crystal, space group, case, method, remark, result, observed
RuPd2Co3Si3, Amm2, -, DFT-r2SCAN, -, mean density of states in a window of roughly ±0.2 eV centred on EF 0.453 states/eV per atom; spin polarisation in the vicinity of the Fermi level -21.02 %; largest local spin magnetic moment μ_spin 1.433 μ_B, -
GaAl3As4, Pm, +0.75% shear strain between [001] and [100], HSE06@PBE, -, calculated lowest direct bandgap 1.748 eV, "unstrained Ga0.25Al0.75As (alloy, F-43m): smallest direct gap = 2.42 eV (300 K, Schottky barrier photoresponse)"
Ti3AuC, Pm-3m, -, rSCAN, -, bulk modulus B0 184 GPa, -
Al3V3N8, P-6, +1.5% shear strain between [1-100] and [0001], AM05, -, calculated band gap 0.00 eV, -
Ni2GaSb, Pmn2_1, +1.2% uniaxial strain along [001], DFT-PBEsol, -, volume per atom 14.8 Å³ per atom, -
AlLuO3, C2/m, -, HSE06@PBE, -, calculated lowest direct bandgap 4.725 eV, -
Hf3ZrO8, P-4m2, -, HSE06@PBE, -, calculated band gap 6.41 eV, -
InB4Sb5, R3m, -, DFT-PBEsol, -, mass per unit volume 6.119 g/cc; mean nearest-neighbour distance 2.330 Å; cell parameter a 3.636 Å; lattice constant c 54.51 Å; mean bond length between the B site and its 4 nearest neighbours 2.249 Å, -
CaZrO3, P4mm, -, DFT-PBEsol, -, calculated band gap 3.39 eV, -
CuInSn2O6, Pmm2, -2.4% uniaxial strain along [001], DFT-PBEsol, -, net magnetic moment μ 0.02 μB per atom, -
LiBSe2, P3m1, -, TASK, -, calculated band gap 0.92 eV, -
Rb2Sn2O3, R-3m, -, DFT-PBE, -, volume per atom 24.6 Å³ per atom, volume = 23.07 Å³/atom (diffraction)
Hf3InN4, Pm-3m, -, DFT (LDA), -, mean density of states in a window of roughly ±0.2 eV centred on EF 0.315 states/eV per atom, -
K2TaSbO6, P4/mmm, -, DFT (LDA), doubtful: it includes the strain energy of another functional's geometry, E_f -2.45 eV atom⁻¹, -
Ca2Zr2Se3Te3, Amm2, -, MACE-MPA-0 (machine-learned potential), doubtful: it includes the strain energy of another functional's geometry, E_f -1.13 eV atom⁻¹, -
LuInTa2O8, P2, +1.5% biaxial strain in the (001) plane, DFT-r2SCAN, -, electron effective mass 1.92 m_e, -
NaSrTa2O6, Cmmm, -2% biaxial strain in the (001) plane, DFT-PBEsol, -, volume per atom 12.2 Å³ per atom, -
Ga6As2PSb3, P31m, -, SevenNet-l3i5 (machine-learned potential), -, volume per atom 26.0 Å³ per atom, -
PdNi3, Cmmm, +1% uniaxial strain along [001], PW91, -, net magnetic moment μ 0.59 μB per atom, "unstrained Ni0.75Pd0.25 (alloy, Fm-3m): saturation moment per atom = 0.59 μB"
NaNbS2, P6_3/mmc, +1.5% biaxial strain in the (10-10) plane, HSE06@PBE, -, calculated lowest direct bandgap 1.718 eV, -
KBiHf2O6, Pmm2, +1.5% uniaxial strain along [100], DFT-PBE, -, electron effective mass 1.38 m_e, -
SrZrO3, Amm2, -, DFT-r2SCAN, -, calculated lowest direct bandgap 4.384 eV, -
RuNiAl3, I4mm, -2% biaxial strain in the (110) plane, DFT-PBE, -, mean density of states in a window of roughly ±0.2 eV centred on EF 0.313 states/eV per atom; E_strained − E_unstrained 11.74 meV/atom; mean in-plane stress (negative in compression) -7.147 GPa, -
Rh2Cu, I4/mcm, -, DFT-PBE, -, mean density of states in a window of roughly ±0.2 eV centred on EF 1.391 states/eV per atom; spin polarisation in the vicinity of the Fermi level -5.55 %; largest local spin magnetic moment μ_spin 0.784 μ_B, -
In5As3Sb2, I-4m2, -1.6% biaxial strain in the (001) plane, DFT-PBEsol, -, (001) out-of-plane strain 1.785 %, -
cubic perovskite BaZrO3, -, -, DFT-HSE06, -, calculated band gap 4.71 eV, "band gap = 5.0 eV (perovskite, powder, optical spectroscopy)"
CoCu, P3m1, -0.75% biaxial strain in the (0001) plane, DFT-r2SCAN, -, mean density of states in a window of roughly ±0.2 eV centred on EF 0.524 states/eV per atom; spin polarisation in the vicinity of the Fermi level -48.34 %; largest local spin magnetic moment μ_spin 1.886 μ_B, -
HfZrN2, P-6m2, -2% uniaxial strain along [0001], DFT-r2SCAN, -, volume per atom 11.6 Å³ per atom, -
ErHgSn, F-43m, -, DFT-PBEsol, -, net magnetic moment μ 0.77 μB per atom, -
HfTe2, P-3m1, -, PBE+D3(BJ), -, volume per atom 28.6 Å³ per atom, -
MgFeO3, R-3, +1.5% biaxial strain in the (0001) plane, r2SCAN+rVV10, -, net magnetic moment μ 0.40 μB per atom, -
AuAl2, Fm-3m, on the lattice of AuIn2, DFT-PBEsol, -, elastic modulus C44 27.77 GPa; direction-averaged Drude plasma frequency 6.777 eV; direction-averaged ρλ 11.80 10⁻¹⁶ Ω m²; polycrystalline Poisson's ratio ν (Hill average) -0.018; polycrystalline longitudinal elastic wave velocity vl 2.741 km s⁻¹; transverse wave speed cT in a polycrystalline solid 1.955 km s⁻¹, -